DFT results

Calculations on AlAs3GaIn (space group P3m1) with LDA (remark: without LO-TO splitting) yield a highest zone-center phonon frequency of 367 cm⁻¹.
With r²SCAN, we obtain for Ag2Mg (space group Fd-3m) (remark: without LO-TO splitting) a highest zone-center phonon frequency of 255 cm⁻¹.
As measured, unstrained GaN (P63mc) has a highest zone-centre phonon of 692 cm⁻¹ (300 K, inelastic x-ray scattering). With PBEsol, we obtain for wurtzite GaN (+3% equibiaxial strain in (11-20), other strain components zero) (remark: without LO-TO splitting) a highest zone-center phonon frequency of 616 cm⁻¹.
Calculations on CoV2S2Se2 (space group Cm) with PET-OMat-S (machine-learned potential) (remark: without LO-TO splitting) yield a highest zone-center phonon frequency of 408 cm⁻¹.
Calculations on ordered In0.75Ga0.25P (space group P-43m) ([110] axis strained by -3%, remaining dimensions unchanged) with MACE-MPA-0+D3(BJ) (machine-learned potential) (remark: without LO-TO splitting) yield a highest zone-center phonon frequency of 340 cm⁻¹.
When CZr (Fm-3m) is measured, the zone-centre TO phonon is 13 THz, or 434 cm⁻¹ (zone-centre optical mode, TO and LO not distinguished). Calculations on rock-salt CZr with LDA (remark: without LO-TO splitting) yield a highest zone-center phonon frequency of 449 cm⁻¹.
Calculations on Ga2AlAs3 (space group Imm2) (-1% biaxial strain in the (001) plane) with PET-OMAD-S+D3(BJ) (machine-learned potential) (remark: without LO-TO splitting) yield a highest zone-center phonon frequency of 367 cm⁻¹.
Calculations on B2Co3Zr (space group P6/mmm) with PBEsol (remark: without LO-TO splitting) yield a highest zone-center phonon frequency of 677 cm⁻¹.
Measurements on unstrained InP (zincblende, F-43m) find a highest zone-centre phonon of 308.2 cm⁻¹ (4.2 K, quoted from earlier work). With Vashishta (force field), we obtain for zinc-blende InP ([110] axis strained by -1.5%, remaining dimensions unchanged) (remark: without LO-TO splitting) a highest zone-center phonon frequency of 333 cm⁻¹.
Calculations on AlN2Y (space group P4/mmm) with PET-MAD-S 1.6+D3(BJ) (machine-learned potential) (remark: without LO-TO splitting) yield a highest zone-center phonon frequency of 628 cm⁻¹.
Calculations on ordered YSc0.5Ga0.5N2 (space group R-3m) with r²SCAN (remark: without LO-TO splitting) yield a highest zone-center phonon frequency of 620 cm⁻¹.
Calculations on As2CaCd2 (space group P-3m1) (+3% equibiaxial strain in (0001), other strain components zero) with PBE (remark: without LO-TO splitting) yield a highest zone-center phonon frequency of 165 cm⁻¹.
With SevenNet-l3i5 (machine-learned potential), we obtain for ordered Sn0.25Ge0.5Si0.25O2 (space group Pmmm) (remark: without LO-TO splitting) a highest zone-center phonon frequency of 874 cm⁻¹.
Calculations on L21 AlFe2V with r²SCAN (remark: without LO-TO splitting) yield a highest zone-center phonon frequency of 394 cm⁻¹.
Calculations on Cs2O12SrV4 (space group P4/mmm) (under 1.5 GPa pressure) with PBEsol (remark: without LO-TO splitting) yield a highest zone-center phonon frequency of 1003 cm⁻¹.
Calculations on ordered Na0.75Li0.25S (space group P-6m2) (uniaxially strained by -3% along [0001]) with PBEsol (remark: without LO-TO splitting) yield a highest zone-center phonon frequency of 471 cm⁻¹.
With MACE-MPA-0 (machine-learned potential), we obtain for HgZn4S3Se2 (space group R3m) (remark: without LO-TO splitting) a highest zone-center phonon frequency of 302 cm⁻¹.
Calculations on Bi2S3 (space group R-3m) (+1.5% equibiaxial strain in (0001)) with PET-MAD-S 1.6+D3(BJ) (machine-learned potential) (remark: without LO-TO splitting) yield a highest zone-center phonon frequency of 266 cm⁻¹.
Calculations on N3NbTa2 (space group R32) (-0.8% equibiaxial strain in (10-10)) with LDA (remark: without LO-TO splitting) yield a highest zone-center phonon frequency of 602 cm⁻¹.
With PBEsol, we obtain for Cr3GaO (space group Pm-3m) (remark: without LO-TO splitting) a highest zone-center phonon frequency of 509 cm⁻¹.
With MACE-MPA-0 (machine-learned potential), we obtain for B3P4Sb (space group P-4m2) (remark: without LO-TO splitting) a highest zone-center phonon frequency of 556 cm⁻¹.
With PBEsol, we obtain for B2 RhZr (remark: without LO-TO splitting) a highest zone-center phonon frequency of 164 cm⁻¹.
With PBEsol, we obtain for rutile-type F2V (+1% equibiaxial strain in (001)) (remark: without LO-TO splitting) a highest zone-center phonon frequency of 458 cm⁻¹.
Calculations on ordered Ga0.5In0.5As (space group P3m1) (same cell size and shape as GaInP2) with LDA (remark: without LO-TO splitting) yield a highest zone-center phonon frequency of 298 cm⁻¹.